crystal	symmetry	case	method	remark	result	experiment
Mo4SSeTe6	Pm	-0.5% uniaxial strain along [010]	MACE-MPA-0+D3(BJ) (machine-learned potential)	-	volume 23 Å^3/atom	-
Ba2BiTaS6	Fm-3m, no. 225	at a pressure of 8 GPa	HSE06@PBE	-	computed bandgap energy 1.4 eV	-
Pb2SbTaO6	Amm2	-	vdW-DF	doubtful: it includes the strain energy of another functional's geometry	heat of formation -1.9 eV atom⁻¹	-
polar orthorhombic ZrO2	-	uniaxial strain ε = +1.2% along [100]	LDA	-	volume 11 Å^3/atom	unstrained ZrO2 (Pca21): volume 11.28 Å³/atom (diffraction)
B2 AuMn	Pm-3m	-	PBEsol	not the ground state	magnetic moment 2.1 μ_B/atom	-
LiLaP2O7	I-4m2, no. 119	-	MACE-MPA-0 (machine-learned potential)	-	K_0 129 GPa	-
BeCd4Zn3Te8	Pm, no. 6	+2% biaxial strain parallel to (100)	PBE0@PBE	-	computed min. direct gap 2.496 eV	-
bcc Ti	-	-	PBE	doubtful: the cell is unstable against strain in DFT	C11 92.25 GPa; C12 113.2 GPa; C44 41.39 GPa	-
4H-SrMnO3	P63/mmc	-4.5% biaxial strain in the (0001) plane	PBE	not the ground state	volume 11 Å^3/atom	unstrained SrMnO3 (P63/mmc): volume 11.64 Å³/atom (diffraction)
ordered Sn0.5Si0.5O2	I4_1md, no. 109	-	PBEsol	-	volume 10 Å^3/atom	-
ordered HgS0.5Se0.5	P3m1, no. 156	+1.2% biaxial strain parallel to (0001)	PBE	-	volume 29 Å^3/atom	-
cotunnite-type SrH2	Pnma	-	vdW-DF-C09	-	Hill shear modulus 27.00 GPa; Hill-averaged Young's modulus 65.96 GPa; VRH Poisson's ratio 0.222; polycrystalline longitudinal elastic wave velocity v_l 4.686 km s⁻¹; polycrystalline transverse sound velocity 2.803 km s⁻¹	-
orthorhombic NiGe	Pnma	+1.12% shear strain between [001] and [010]	LDA	-	computed bandgap energy 0.0 eV	-
C5Si7	P3m1, no. 156	-	MEAM (force field)	-	volume 12 Å^3/atom	-
theta-Al2O3	-	+0.5% biaxial strain parallel to (001)	PBE	-	lattice parameter a 11.99 Å; lattice constant b 2.954 Å; c 5.656 Å; mass density 3.486 g/cc; mean nearest-neighbour distance 1.805 Å; shortest Al–neighbor distance in the first coordination shell 1.771 Å	Al2O3 (C2/m): a = 11.795, b = 2.91, c = 5.621 Å (powder, diffraction structure refinement, on the paper's own axes); unstrained Al2O3 (θ, C2/m): density 3600 kg/m³ (approximate value)
In3Al4P5As2	Cm, no. 8	+3.6% shear, axes [001] and [010]	HSE06@PBE	-	computed bandgap energy 1.8 eV	-
SnSi5	I-4m2, no. 119	-	GFN1-xTB (tight binding)	-	Hill shear modulus 36.69 GPa; Hill-averaged Young's modulus 95.64 GPa; C11 138.2 GPa; C12 40.50 GPa; C13 63.04 GPa; C33 120.0 GPa	-
CoCuTe3	C2/m	+2% biaxial strain in the (001) plane, other dimensions held	rev-vdW-DF2	-	electronic density of states near the Fermi level (within about 0.2 eV) 0.843 states/eV per atom; spin polarization near the Fermi level -24.34 %; maximum spin magnetic moment on a single atom 0.714 μB; strain energy 8.368 meV per atom; avg. in-plane stress (+ = tension) 2.910 GPa	-
VPtSSe3	P3m1, no. 156	-1.6% biaxial strain parallel to (0001)	LDA	-	electronic density of states near the Fermi level (within about 0.2 eV) 0.406 states/eV per atom; spin polarization near the Fermi level 50.51 %; maximum spin magnetic moment on a single atom 1.151 μB	-
ordered Ga0.5Al0.5Sb	C2/m, no. 12	+1% biaxial strain parallel to (001)	r2SCAN	-	longest Sb–neighbour distance in the first coordination sphere 3.313 Å; strain along the (001) plane normal -0.652 %	-
CuSiN2	P-6m2, no. 187	-	r2SCAN+D3(BJ)	-	electronic density of states near the Fermi level (within about 0.2 eV) 0.237 states/eV per atom; average electron speed at the Fermi level 6.061 10⁵ m/s	-
H4PF	P6_3mc, no. 186	-	LDA	-	m_e* 0.90 m₀	-
Hf2TiVO8	Cm, no. 8	(100) biaxial strain, ε_∥ = +2%, ε_⊥ = 0	SevenNet-0 (machine-learned potential)	-	strain energy 11.07 meV per atom; avg. in-plane stress (+ = tension) 6.290 GPa	-
ordered SnS0.25Se0.5Te0.25	Pmmm, no. 47	+2.25% shear, axes [001] and [010]	r2SCAN	-	strain energy 0.361 meV per atom; shearing stress 0.216 GPa	-
SnGeSiS6	Cc	-	HSE06@PBE	-	computed bandgap energy 2.8 eV	-
LiF	-	at a pressure of 2.5 GPa	rSCAN	-	volume 8 Å^3/atom	LiF (Fm-3m) at ambient pressure: volume 8.17 Å³/atom (diffraction)
Cd3Cu3P4	P-42m, no. 111	-	PBE	-	volume 20 Å^3/atom	-
Ru11Rh	Pmm2, no. 25	-	SevenNet-l3i5 (machine-learned potential)	-	lowest zone-center optical phonon frequency (negative if imaginary) 57.97 1/cm	-
Co3NiSi8	Cmmm, no. 65	-	revPBE	-	electronic density of states near the Fermi level (within about 0.4 eV) 0.268 states/eV per atom	-
Ru3O4	Fd-3m, no. 227	-	LDA+U	-	magnetic moment 0.1 μ_B/atom	-
AlTa	P3m1, no. 156	-	PBEsol	-	volume 17 Å^3/atom	-
Ba2Sc2CoO6	Fmmm, no. 69	-	r2SCAN	-	magnetic moment 0.2 μ_B/atom	-